First-principles data

Within DFT (PBE), TaNb3CB3 (space group R3m) is found to have a volumetric mass density of 8.745 g/cc, a mean NN distance of 2.281 angstrom, a lattice parameter a of 3.228 angstrom, a unit-cell parameter c of 31.83 angstrom and an average B-site bond length (6 nearest neighbors) of 2.295 angstrom.
ordered SnGe0.5Si1.5N4 (space group Pm) ((010) biaxial strain, ε_∥ = -3%, ε_⊥ = 0) was studied in PET-OMat-S (machine-learned potential), where its energy difference ΔE with respect to the unstrained lattice equals 24.96 meV per atom and its mean in-plane stress σ_∥ (positive = tensile) equals -10.68 GPa.
Co3Pd3In2Bi2 (space group Pmm2) (biaxial ε_∥ = +2%, (010) plane) was studied in PET-OMat-S (machine-learned potential), where its V/N equals 19.2 Å³/atom.
Co2NiCu2Al5 (space group P4mm) was studied in DFT (PBEsol), where its V/N equals 12.0 Å³/atom.
Within DFT (PBE), Ba2BiTaO6 (space group Pmm2) (+3% biaxial strain in the (100) plane) is found to have a V/N of 19.2 Å³/atom.
gamma-CuBr (space group F-43m) (-1% biaxial strain in the (111) plane) was studied in DFT (PBEsol) (remark: without LO-TO splitting), where its highest optical phonon frequency at Γ equals 155 cm⁻¹. Experiment gives unstrained CuBr (F-43m) a highest zone-centre phonon of 135 cm⁻¹ (77 K, inelastic neutron scattering).
Within SCAN, In3GaBr3 (space group Pm-3m) is found to have a density of electronic states g(E) within roughly 0.2 eV on either side of the Fermi level of 0.262 states/eV per atom.
Zr2TiN (space group P63/mmc) was studied in MACE-MPA-0 (machine-learned potential), where its minimum optical phonon frequency ω_min at the Γ point (imaginary modes negative) equals 21.69 cm⁻¹.
TaCr2MoN4 (space group Pmm2) was studied in SevenNet-0 (machine-learned potential), where its V/N equals 9.9 Å³/atom.
Within PBE+U, Eu2Ni9Cu3P7 (space group P-6) is found to have a maximum local spin moment of 6.660 μB.
TlBiI4 (space group Cmmm) was studied in GW (G0W0@PBE), where its calculated smallest direct gap equals 1.708 eV.
Within LDA (VWN), B2 IrAl (space group Pm-3m) (remark: doubtful) is found to have an average Fermi velocity of 3.563 10⁵ m/s.
AlVO2Se2 (space group P-6m2) (at 2 GPa) was studied in PBE+D3(BJ), where its maximum local spin moment equals 0.363 μB.
Li2SbVO6 (space group R-3) was studied in GW (G0W0@PBE), where its calculated electronic band gap equals 2.92 eV.
Mn2Ni4ZnGe (space group C2/m) (uniaxially strained by -1.2% along [001]) was studied in DFT (PBEsol), where its magnetic moment per atom equals 1.00 Bohr magnetons per atom.
ordered Cd0.25Zn0.75Se (space group P-43m) (biaxial ε_∥ = -0.8%, (001) plane) was studied in Stillinger-Weber (force field), where its V/N equals 23.7 Å³/atom.
Within r2SCAN meta-GGA, Ag2V3S6Te (space group P-62m) (uniaxially strained by -1.2% along [1-100]) is found to have a density of electronic states g(E) within roughly 0.4 eV on either side of the Fermi level of 0.423 states/eV per atom, an energy difference ΔE with respect to the unstrained lattice of 1.261 meV per atom and a stress along the uniaxial loading direction (positive for tension) of -1.788 GPa.
Within DFT (PBE), Zr5C2N3 (space group R-3m) is found to have a V/N of 12.5 Å³/atom.
GaAs (space group P63/mmc) was studied in RPBE, where its calculated electronic band gap equals 0.00 eV. In the lab, GaAs (sphalerite, F-43m) shows a band gap of 1.42 eV (298 K).
ordered Sn0.5Ge0.5 (space group Imm2) (uniaxially strained by +2.4% along [010]) was studied in revPBE, where its density of electronic states g(E) within roughly 0.2 eV on either side of the Fermi level equals 0.106 states/eV per atom, its energy difference ΔE with respect to the unstrained lattice equals 4.059 meV per atom and its stress along the uniaxial loading direction (positive for tension) equals 1.580 GPa.
Within DFT (PBE), ordered Cd0.75Hg0.25S0.75Se0.25 (space group P3m1) (sheared by +1.2% between the [1-100] and [11-20] axes) is found to have an energy difference ΔE with respect to the unstrained lattice of 0.190 meV per atom and a shear stress of 0.186 GPa.
Ge4SSe3 (space group Pm) (+3.6% uniaxial strain along [100]) was studied in HSE06@PBE, where its calculated smallest direct gap equals 1.830 eV.
Within PET-OMAD-S (machine-learned potential), Co2ZrSi2 (space group I4/mmm) (+1.5% biaxial strain in the (001) plane) is found to have a V/N of 13.4 Å³/atom.
CSi2 (space group P3m1) was studied in r2SCAN meta-GGA, where its formation energy per atom equals 0.22 eV atom⁻¹.